First-principles data

CuAl5 (space group P2/m)
functional: EAM (force field)
remark: without LO-TO splitting
top zone-centre optical mode: 307 cm⁻¹

cubic diamond (carbon)
functional: r2SCAN meta-GGA
cell volume per atom: 5.7 A^3/atom
experiment: volume = 5.67 Å³/atom (293 K, diffraction)